First-principles data

* Cl$_{5}$Hg$_{7}$InS$_{6}$ [P$\bar{1}$], using the r²SCAN-relaxed structure: HSE06 with spin-orbit coupling calculated VBM–CBM gap 2.5 eV [measured: Cl5Hg7InS6 (triclinic): band gap = 2.54 eV]
* CuHg(SeO3)2 [P21/c], on the r2SCAN structure: CAM-B3LYP calculated VBM–CBM gap 7.0 eV
* H$_{3}$O$_{6}$RbSe$_{2}$ [P2$_{1}$2$_{1}$2$_{1}$]: HSE06 calculated VBM–CBM gap 5.8 eV [measured: optical gap = 4.84 eV (single crystal, 293 K, optical absorption edge)]
* chalcopyrite copper iron sulfide, using the r²SCAN-relaxed structure: PBE0 calculated VBM–CBM gap 2.3 eV [measured: band gap = 0.53 eV (chalcopyrite, 298 K)]
* defect chalcopyrite HgGa2S4 [I-4], on the r2SCAN structure: evGW0 calculated VBM–CBM gap 3.1 eV [measured: band gap = 2.84 eV (single crystal, photoelectric measurements)]
* bismuthinite (bismuth sulfide) [Pnma]: HSE06 calculated VBM–CBM gap 2.1 eV [measured: band gap = 1.3 eV (298 K)]
* Cl$_{5}$Pb$_{2}$Rb [P2$_{1}$/c], geometry from r2SCAN plus rVV10 nonlocal correlation: evGW0 calculated VBM–CBM gap 5.8 eV [measured: band gap = 4.83 eV (monoclinic)]
* vacancy-ordered double perovskite Rb2SnBr6 [Fm-3m]: HSEsol calculated VBM–CBM gap 2.4 eV
* siderite (iron carbonate): r²SCAN+U calculated VBM–CBM gap 3.3 eV
* NaB15 [Imma]: PBE calculated VBM–CBM gap 0.0 eV
* Sn2P2S6 [Pc]: HSEsol calculated VBM–CBM gap 2.5 eV
* FeBr2 [P-3m1]: PBE0 calculated VBM–CBM gap 4.3 eV
* Al$_{2}$Co$_{3}$O$_{12}$Si$_{3}$ [Ia$\bar{3}$d]: PBE+U calculated VBM–CBM gap 3.2 eV
* As$_{2}$Br$_{3}$Cd$_{4}$ [Pa$\bar{3}$], geometry from r2SCAN plus rVV10 nonlocal correlation: TASK calculated VBM–CBM gap 2.3 eV
* α-molybdenum trioxide, geometry from r2SCAN plus rVV10 nonlocal correlation: r²SCAN with its own U and V calculated VBM–CBM gap 3.0 eV [measured: band gap = 3.0 eV (orthorhombic layered)]
* BaY2CuO5 [Pnma]: HSE06+D3 calculated VBM–CBM gap 3.8 eV
* SrB4O7 [Pmn21]: vdW-DF-cx calculated VBM–CBM gap 7.3 eV [measured: optical gap = 10.33 eV (orthorhombic Pmn21, optical absorption edge)]
* CrS [C2/c]: HSEsol calculated VBM–CBM gap 1.7 eV
* Ba4Ga4SnSe12 [P-421c], on the r2SCAN+rVV10 structure: mBJ calculated VBM–CBM gap 2.2 eV [measured: band gap = 2.16 eV (tetragonal)]
* Ag$_{2}$KS$_{4}$Sb [I$\bar{4}$2m]: HSE06, corrected for spin-orbit coupling calculated VBM–CBM gap 1.7 eV
* cubic mercury telluride [F$\bar{4}$3m]: HSEsol calculated VBM–CBM gap 0.0 eV [measured: band gap = 0 eV (a semimetal, at an unstated temperature)]
* zabuyelite (lithium carbonate) [C2/c]: PBE calculated VBM–CBM gap 5.1 eV [measured: optical gap = 7.5 eV (roughly, between 7.1 and 7.6 eV by the onset's assumed shape, at 295 K, by reflection electron energy loss spectroscopy)]
* Ag$_{2}$I$_{4}$MoO$_{14}$ [C2/c]: PBE calculated VBM–CBM gap 1.9 eV
* gadolinium iron borate [R32], r2SCAN+U relaxed structure: PBEsol+DMFT at 600 K, paramagnetic calculated VBM–CBM gap 4.6 eV
* GeLi$_{2}$PbS$_{4}$ [I$\bar{4}$2m], using the r²SCAN-relaxed structure: DD-RSH-CAM with spin-orbit coupling calculated VBM–CBM gap 2.5 eV [measured: optical gap = 2.41 eV (reported as an indirect gap, at an unstated temperature)]
* Cu$_{2}$RbS$_{4}$V [Ama2]: PBEsol calculated VBM–CBM gap 1.1 eV [measured: band gap = 1.45 eV (optical measurement)]
* 2H-tungsten diselenide, geometry from r2SCAN plus rVV10 nonlocal correlation: G0W0@HSE06 calculated VBM–CBM gap 1.6 eV [measured: band gap = 1.35 eV (295 K, optical absorption and photoresponse)]
* karrooite (magnesium dititanate): HSE06 calculated VBM–CBM gap 4.5 eV [measured: band gap = 3.6 eV (298 K)]
* indium vanadate [Cmcm]: HSE06+D3 calculated VBM–CBM gap 4.8 eV
* Ba$_{2}$BiInS$_{5}$ [Cmc2$_{1}$]: BEEF-vdW calculated VBM–CBM gap 1.5 eV [measured: optical gap = 1.55 eV (powder, 298 K, diffuse reflectance)]
* Rb3Sb2Br9 [P-3m1]: PBE0 calculated VBM–CBM gap 3.1 eV [measured: optical gap = 2.48 eV (at an unstated temperature)]
* gamma-germanium nitride [Fd$\bar{3}$m]: BEEF-vdW calculated VBM–CBM gap 1.8 eV